Calculated properties

* NbSn2 (Fddd), -0.8% biaxial strain in the (001) plane: DFT (PBEsol) calculated band gap 0.0 eV; vs experiment: unstrained NbSn2 (Fddd): band gap 0 eV (a metal, no gap)
* Pd2Cd (C2/m), on the lattice of Pd2In: HISS calculated band gap 0.0 eV
* scheelite-type SrMoO4 (#88): DFT (PBEsol) calculated band gap 3.7 eV
* C14H4S12 (P-1), at 6 GPa: HISS calculated band gap 1.8 eV
* cubic AgTaO3: hybrid DFT (HSE06) calculated band gap 3.4 eV
* KLiMoO4 (#82), at the lattice parameters of KLiCrO4: TASK calculated band gap 5.7 eV
* BaIrRh2In4 (#166), +3% (11-20) biaxial strain: hybrid DFT (HSE06) calculated band gap 0.0 eV
* ordered Mg0.25Hg0.75S (#160): hybrid DFT (HSE06) calculated band gap 0.9 eV
* CS2 (#166): HSE06+D3 calculated band gap 4.2 eV
* Pb2MgSbP (#36): hybrid DFT (HSE06) calculated band gap 0.6 eV
* MgHCl (#194), +1.5% (11-20) biaxial strain: DFT (r2SCAN) calculated band gap 3.6 eV
* C5H5NO3 (#62), under 1 GPa: DFT (LDA) calculated band gap 3.8 eV
* MgAg2SnTe3Se (Cm), Cm order with 50% unlike pairs: PBE0 calculated band gap 1.4 eV
* IrCo4Al5 (P4/mmm): DFT (PBEsol) calculated band gap 0.0 eV
* Hf4MoCN4 (#107): MS0 calculated band gap 0.0 eV
* TiNb15 (Pm-3m), +2.4% biaxial strain in the (110) plane, other dimensions held: r²SCAN+D3(BJ)-ATM calculated band gap 0.0 eV
* AgCd2GaTe4 (#6): DFT (PBEsol) calculated band gap 0.0 eV
* Pb2HgSnSe2S2 (#6): N12-SX calculated band gap 0.0 eV
* Mo4S2Te3Se3 (#6): r²SCAN-L calculated band gap 0.7 eV
* C2Cl3N (#14), under 1.5 GPa: rVV10 calculated band gap 3.9 eV
* MgCd2Hg2S5 (#160), under 2 GPa: hybrid DFT (HSE06) calculated band gap 1.5 eV
* wurtzite ZnPo, +1% (0001) biaxial strain: hybrid DFT (HSE06) calculated band gap 0.4 eV
* 1T-HfSe2 (#164): hybrid DFT (HSE06) calculated band gap 1.2 eV; vs experiment: band gap 1.22 eV (CdI2-type layered hexagonal, single crystal, 300 K, optical absorption)
* 15R-ZnS (R3m): M05 calculated band gap 4.4 eV; vs experiment: ZnS (zinc blende, F-43m): band gap 3.7 eV
* Cu2CdSiS4 (#121): M11 calculated band gap 7.2 eV; vs experiment: Cu2CdSiS4 (wurtz-stannite, Pmn21): band gap 2.45 eV (300 K, indirect)
* YFe2C6 (P-31m): DFT (PBEsol) calculated band gap 0.0 eV
* MoAs2 (#36), +2% (001) biaxial strain, out-of-plane dimension fixed: hybrid DFT (HSE06) calculated band gap 0.0 eV; vs experiment: unstrained MoAs2 (C2/m): band gap 0 eV (a metal, no gap)
* Sc6In2N (Fm-3m): hybrid DFT (HSE06) calculated band gap 0.0 eV
* OsS2Br12 (#12), under 1 GPa: rVV10 (remark: doubtful: the gap is so narrow that the bands may be crossed or inverted) calculated band gap 0.1 eV
* Ag2Bi2ZrO4Se2 (#139), +0.75% (001) biaxial strain: DFT (PBEsol) calculated band gap 0.5 eV
* NiNO2F6 (#65): r²SCAN+D3(BJ) calculated band gap 0.0 eV
* InGa2BP4 (#160): DFT (r2SCAN) calculated band gap 0.3 eV